Simulation summary

Crystal, Symmetry, System, lab value, Functional, Remark, Result
rhombohedral copper(II) metasilicate (CuSiO₃), R32, -, -, PBEsol, doubtful, net spin moment 0.20 μB/atom
6H-SiC, P63mc, +0.5% uniaxial strain along [11-20], "unstrained SiC (6H, P63mc): band gap = 2.86 eV (298 K, indirect)", GLLB-SC, -, theoretical band gap 3.31 eV
hexagonal InAlO₃, P6₃/mmc, -1% [0001] uniaxial strain, -, PBEsol, -, V/N 10.9 A^3/atom
monoclinic Pt₃NiGe₂Si₂, Pm, "biaxial ε_∥ = +1.2%, (001) plane", -, PBE, -, "near-Fermi-level density of states (DOS, window half-width ≈ 0.2 eV) 0.279 states/eV per atom; strain energy E_s 2.926 meV per atom; avg. in-plane stress (+ = tension) 2.601 GPa"
monoclinic IrNi₃Si₄, Pm, -, -, SevenNet-l3i5 (machine-learned potential), without LO-TO splitting, highest Γ-point phonon frequency 380 cm⁻¹
Al2InN3, P-3m1, +2% biaxial strain in the (0001) plane, -, PBE, doubtful, electron effective mass m* 0.34 m0
PbTiSb2, R3m, -1.2% uniaxial strain along [0001], -, PBE, -, a-axis length 4.653 angstrom; lattice constant c 23.38 angstrom; ρ_calc 5.668 g cm⁻³; mean nearest-neighbour (NN) spacing 2.749 angstrom; minimum first-shell distance around Sb 2.610 angstrom; distance from Sb to its farthest first-shell neighbor 2.741 angstrom
orthorhombic Y₃TaO₇, Cmme, -, -, PBEsol, -, ΔE (vs. C2221 phase) 236.2 meV per atom
monoclinic Ag₂Cu₃InSn₂, Pm, -, -, PW91, -, "near-Fermi-level density of states (DOS, window half-width ≈ 0.2 eV) 0.342 states/eV per atom"
rutile zinc(II) fluoride, P4₂/mnm, "biaxial ε_∥ = +2.4%, (001) plane", -, PBE, -, strain energy E_s 4.179 meV per atom; avg. in-plane stress (+ = tension) 2.597 GPa
monoclinic Ga₆Se₅S, Cm, -, -, MACE-MPA-0+D3(BJ) (machine-learned potential), -, lowest optical-branch frequency at the BZ center (negative for an imaginary mode) 57.91 cm⁻¹
trigonal carbon dioxide (CO₂), P3₁21, -, -, PBE, -, theoretical smallest direct gap 6.431 eV
tetragonal Ba₂BiNbO₆, P4/mmm, -, -, PBE, -, V/N 16.3 A^3/atom
cubic ScCo₂, Fd3̄m, -, -, PBEsol, -, "near-Fermi-level density of states (DOS, window half-width ≈ 0.2 eV) 1.210 states/eV per atom; spin polarisation of the electronic states near the Fermi level -48.77 %; maximum local spin moment 1.087 Bohr magnetons"
monoclinic nickel hexathiohypodiphosphate (NiPS₃), C2/m, +1% [100] uniaxial strain, -, PBE+D3(BJ), not the ground state, distance from S to its farthest first-shell neighbor 2.056 angstrom; mean strain normal to the load axis -0.231 %
InB7N8, P-6m2, -, -, PBE+D3(BJ), -, ρ_calc 2.917 g cm⁻³; mean nearest-neighbour (NN) spacing 1.588 angstrom; a-axis length 2.751 angstrom; lattice constant c 26.29 angstrom; In-site bond length averaged over the 3 nearest neighbours 1.588 angstrom
trigonal Au₃InSn₄, P3̄m1, -, -, LAK, doubtful: it includes the strain energy of another functional's geometry, heat of formation 0.08 eV/atom
vanadium(IV) sulfide (VS₂), -, "two-dimensional structure, uniaxially strained in-plane by +3%, normal to a shortest lattice vector", -, LDA, -, lowest optical-branch frequency at the BZ center (negative for an imaginary mode) 247.3 cm⁻¹
hexagonal HfSiC₂, P6₃mc, -, -, SevenNet-0 (machine-learned potential), without LO-TO splitting, highest Γ-point phonon frequency 795 cm⁻¹
cubic Re₃MoO₁₂, Im3̄m, -, -, LDA, -, V/N 13.2 A^3/atom
trigonal HfTiS₄, P3̄m1, -, -, PET-OMat-S+D3(BJ) (machine-learned potential), without LO-TO splitting, highest Γ-point phonon frequency 356 cm⁻¹
orthorhombic AgSe₂NbO₇, Cmcm, -, "band gap = 3.12 eV (powder, 295 K, diffuse reflectance)", r2SCAN+D3(BJ), -, theoretical band gap 1.74 eV
Ge2Sb2S5, Cm, -, -, LDA, -, V/N 22.0 A^3/atom
trigonal YScInN₃, P3m1, -, -, HSEsol, -, theoretical band gap 2.18 eV
tetragonal RhAl₃, P4/mmm, -, -, PBE, -, lowest optical-branch frequency at the BZ center (negative for an imaginary mode) 93.68 cm⁻¹
rhombohedral HgZnTe₂, R3m, -, -, PET-OMat-S+D3(BJ) (machine-learned potential), -, V/N 31.6 A^3/atom
orthorhombic SnGeSi, Imm2, -, -, r2SCAN, -, heat of formation 0.11 eV/atom
rhombohedral ScInO₃, R3c, -, -, PBEsol, -, arithmetic mean of the Voigt and Reuss shear moduli 70.41 GPa; Young's modulus (Voigt–Reuss–Hill average) 186.3 GPa; elastic tensor component C11 294.1 GPa; elastic tensor component C12 153.9 GPa; elastic tensor component C13 119.1 GPa
tetragonal Co₂NiIn, I4/mmm, "biaxial ε_∥ = +1.2%, (001) plane", -, rVV10, -, "near-Fermi-level density of states (DOS, window half-width ≈ 0.2 eV) 1.337 states/eV per atom; average Fermi velocity 2.183 10⁵ m/s; spin polarisation of the electronic states near the Fermi level -73.48 %; maximum local spin moment 1.391 Bohr magnetons; strain energy E_s 1.681 meV per atom; avg. in-plane stress (+ = tension) 1.556 GPa"
cubic Ba₂BiTaO₆, Fm3̄m, -, -, PBE, -, ΔE (vs. R3̄ phase) 15.86 meV per atom
orthorhombic MgCdGa₂Al₂O₈, Imm2, +1% [100] uniaxial strain, -, HSE06@PBE, -, theoretical smallest direct gap 4.437 eV
tetragonal BaPbTi₂O₆, I4mm, "biaxial ε_∥ = +2%, (110) plane", -, PBE, -, a-axis length 5.514 angstrom; ρ_calc 6.188 g cm⁻³; mean nearest-neighbour (NN) spacing 2.020 angstrom; minimum first-shell distance around Pb 2.436 angstrom; distance from Pb to its farthest first-shell neighbor 2.492 angstrom; strain perpendicular to the (110) plane -1.614 %